1. AlGa2B3N6(010) [#8], 4.3 Å thick: PET-MAD-S 1.6 (machine-learned potential) surface energy 1.4 J/m2
2. TlGaSe2(100) [#140], 7.8 Å thick: MACE-MPA-0 (machine-learned potential) surface energy 0.1 J/m2
3. Sr3TaNb2O9 [#164]: r2SCAN+rVV10 formation energy -3.2 eV/atom
4. Y4P2S3 [#215]: r2SCAN meta-GGA calculated band gap 0.5 eV
5. K3NaTa2Nb2O12 [P-4m2]: LAK (remark: doubtful: it includes the strain energy of another functional's geometry) energy of mixing from K2TaNbO6 and Na2TaNbO6 in the Fm-3m structure -1.713 meV/atom
6. Bi2Sb2STeSe4 [#6]: PET-OMAD-S+D3(BJ) (machine-learned potential) bulk modulus 44 GPa
7. InGa2Al3As6 [#6], Si_Ga (site 1 of 2), on 1 of 4 sublattice sites: PET-OMat-S (machine-learned potential) substitution energy 1.1 eV
8. SnGeO4, thin film exposing the (100) face, ~10 Å slab cut parallel to {110} of the tetragonal parent structure, with Te occupying the outermost O sites: DFT (PBEsol) work function 4.7 eV
9. β-RuP4(001), 18.8 Å thick: DFT (PBE) ionization energy 5.1 eV
10. Sn2GeSi7 [#44]: r2SCAN meta-GGA lattice constant a 4.010 Å, lattice constant b 4.013 Å, lattice constant c 28.54 Å
11. La3YO6 [P3m1], neutral O interstitial, 30-atom cell: DFT (PBE) largest shift of a host atom 0.703 Å
12. Al3PAs2(100) [#119], 4.0 Å thick: HSE06@PBE calculated band gap 2.8 eV
13. WMoS3Se [#156], Ta_W (site 1 of 2), on 1 of 6 sublattice sites: PW91 (remark: doubtful: it includes the strain energy of another functional's geometry) substitution energy -0.6 eV
14. GaBSb2(11-20) [#160], 6.0 Å thick: DFT (PBEsol) mean distance to the nearest neighbour 2.233 Å, distance between the film's outermost nuclei 4.707 Å, shortest distance between two atoms 1.732 Å
15. HfTe2 [#227]: CHGNet 0.3.0 (machine-learned potential) volume 33 Å³/atom
16. AlGaO3 [#161]: DFT (PBEsol) shear modulus (Hill average) 122.9 GPa, Young's modulus (Hill average) 312.8 GPa, elastic constant C11 425.9 GPa, elastic constant C12 168.2 GPa, elastic constant C13 122.7 GPa, elastic constant C33 393.2 GPa
17. Hf5SiN8 [#216], Al_Hf (6-fold site), 20% Al substitution: DFT (PBEsol) (remark: doubtful: the moment doesn't fit the electron count, so bands are partly filled on this k-mesh) net spin moment of the cell 0.826 μB, largest spin moment on one atom 0.089 μB
18. Sr2AlTaO6 [C2/m], Pb substituting for Al, 1 in 4: DFT (PBEsol) (remark: doubtful) substitution energy 8.8 eV
19. orthorhombic CaZrO3: SevenNet-l3i5 (machine-learned potential) formation energy -3.2 eV/atom; vs measured: formation enthalpy -1776 kJ/mol (powder, 298.15 K, hydrofluoric acid solution calorimetry)
20. Al3N2As [#8], S_As, on 1 of 5 sublattice sites: SevenNet-l3i5 (machine-learned potential) substitution energy -1.2 eV
21. rutile-type WO2(110), 3.5 Å thick: DFT (PBE) work function 5.7 eV; vs measured: WO2 (P21/c): work function 4.95 eV
22. AgCuAl3 [#156]: DFT (PBE) density of states within about 0.2 eV of the Fermi level 0.336 states/eV per atom
23. Al2GaNP2(11-20) [#156], 3.6 Å thick: MS2 calculated band gap 2.2 eV
24. CsCl-type SiRu(110) [#221], 8.2 Å thick: DFT (PBEsol) density of states within about 0.2 eV of the Fermi level 0.439 states/eV per atom